[PET-OMat-S (machine-learned potential)] Na1 Nb1 S2 in P-6m2, No. 187: elastic constant C44 = 30.92 GPa, Poisson's ratio (Hill average) = 0.280, longitudinal speed of sound in a polycrystal = 5.688 km/s, transverse speed of sound in a polycrystal = 3.146 km/s, elastic Debye temperature = 396.0 K
[rMS-RPBEl] As4 Ga4 N1 Sb1 in R3m, No. 160: density of states within about 0.2 eV of the Fermi level = 0.029 states/eV per atom
[PBEsol+DMFT] Fe2Pt3Ni2 in Cm, -1% biaxial strain in the (010) plane: calculated band gap = 0.00 eV
[LDA] ordered Al0.75Ga0.25O in C2, No. 5, +2% biaxial strain in the (001) plane, other dimensions held (remark: doubtful): mean electron mass = 0.38 electron masses
[GGA-PBEsol] Ca1 Ga3 Li1 in I-4m2, No. 119: density of states within about 0.2 eV of the Fermi level = 0.355 states/eV per atom
[GGA-PBEsol] K2 S1 Se3 Sr1 Zn2 in P1, No. 1, P1 order with 44% unlike pairs (remark: doubtful: it relaxed to a cell whose proportions differ from the given one's by over 8%): energy of formation = -1.18 eV per atom
[SevenNet-l3i5 (machine-learned potential)] Co4 Cu1 Fe1 Pt6 in Pmm2, No. 25: energy of formation = -0.12 eV per atom
[HISS] Ag3 Co2 In1 Ru4 in Amm2, No. 38: net moment = 1.25 μB per atom
[MACE-MPA-0 (machine-learned potential)] Hf5 Zn1 in P4/mmm, No. 123: energy of formation = -0.05 eV per atom
[GGA-PBEsol] As1 Pd5 Pt1 in P4/mmm, No. 123, -1.5% biaxial strain in the (001) plane: density of states within about 0.2 eV of the Fermi level = 0.711 states/eV per atom, energy relative to the unstrained cell = 5.206 meV/atom, mean in-plane stress, positive in tension = -3.527 GPa
[LDA] Pt4 S7 Se3 Sn1 in P3m1, No. 156, at 3 GPa: density of states within about 0.4 eV of the Fermi level = 0.158 states/eV per atom
[MS2] Co1 I2, 2D sheet, on the lattice of CdI2: mean electron mass = 3.07 electron masses
[r²SCAN] CaZn in Pm-3m: elastic constant C44 = 33.21 GPa, Poisson's ratio (Hill average) = 0.225, longitudinal speed of sound in a polycrystal = 4.431 km/s, transverse speed of sound in a polycrystal = 2.641 km/s, elastic Debye temperature = 299.9 K
[r²SCAN] IrSi in P21/c, -1.2% biaxial strain in the (001) plane: longest distance from Ir to its first shell of neighbours = 2.644 Å, strain normal to the (001) plane = 1.463 %
[PET-OMat-S+D3(BJ) (machine-learned potential)] C5H5NTe3 in P-1, No. 2 (remark: without LO-TO splitting): top optical phonon = 3042 cm⁻¹
[HSE] Co1 Fe3 Ni12 in P4/mmm, No. 123: calculated band gap = 0.00 eV
[PET-MAD-S 1.6 (machine-learned potential)] Au2 Ba1 Sn1 Sr1 in Cm, No. 8: shear modulus (Hill average) = 16.77 GPa, Young's modulus (Hill average) = 44.83 GPa, highest zone-centre vibration of the computed cell = 126.9 cm⁻¹, energy relative to the Imm2 order with 100% unlike pairs = -2.675 meV/atom, Poisson's ratio (Hill average) = 0.336, longitudinal speed of sound in a polycrystal = 2.833 km/s
[LC-ωPBE] K2NiF4-type Ca2GeO4 in I4/mmm, +1% uniaxial strain along [110]: calculated band gap = 10.60 eV
[r²SCAN] Ir1 Ni3 in C2/m, No. 12: density of states within about 0.2 eV of the Fermi level = 1.079 states/eV per atom, mean Fermi velocity = 2.877 10⁵ m/s, spin polarisation near the Fermi level = -46.28 %, largest spin moment on one atom = 0.811 μB
[PET-OMAD-S (machine-learned potential)] Al3 As8 Ga2 Sc3 in Cmm2, No. 35: energy of formation = -0.51 eV per atom
[GGA-PBEsol] Au1 Li1 Se1 in Cmcm, No. 63 (remark: without LO-TO splitting): top optical phonon = 372 cm⁻¹
[LDA] Ni5 Ti1 in Cmmm, No. 65 (remark: doubtful: it includes the strain energy of another functional's geometry): energy of formation = -0.33 eV per atom
[HSE] O3 Pb1 Sn1 in I4/mcm, No. 140: energy of formation = -1.40 eV per atom
[HSE06+D3] Cl1 Ge1 H3 in Cmc2_1, No. 36, at 2 GPa: calculated band gap = 5.98 eV
[GGA-PBEsol] rock-salt HgTe: volume = 27.1 Å³ per atom [lab value: HgTe (F-43m): volume 33.85 Å³/atom (diffraction)]
[HSEsol] Zr2Ti2Si3GeTe4 in C2 (remark: doubtful: it includes the strain energy of another functional's geometry): energy relative to the Fmm2 order = -2.537 meV/atom
[HSE] Ba2 Cu3 In9 Sr1 in Fmm2, No. 42, on the lattice of Ba2SrAu3In9: calculated band gap = 0.00 eV
[HSEsol] SbBSe in R-3m: density of states within about 0.2 eV of the Fermi level = 0.106 states/eV per atom
[GGA-PBEsol] Co1 Rh3 Ru4 in Pm, No. 6, -0.8% biaxial strain in the (001) plane: density of states within about 0.2 eV of the Fermi level = 1.104 states/eV per atom, spin polarisation near the Fermi level = 5.33 %, largest spin moment on one atom = 1.358 μB, energy relative to the unstrained cell = 3.522 meV/atom, mean in-plane stress, positive in tension = -5.258 GPa
[r2SCAN+D3(BJ)] Ga6 S1 Se3 Te2 in P3m1, No. 156: calculated smallest direct gap = 0.961 eV
[GW (G0W0 from r2SCAN)] I3 In1 Zn1 in C2/m, No. 12: calculated band gap = 4.02 eV
[r²SCAN] O2 Sr1 in Pnma, No. 62, -0.8% biaxial strain in the (001) plane: onset of strong absorption (10 per μm) = 6.618 eV, reflectance at 589 nm = 6.912 %, refractive index at 589 nm = 1.713, extinction coefficient at 589 nm = 0.000, refractive index at 193 nm = 1.929, extinction coefficient at 193 nm = 0.132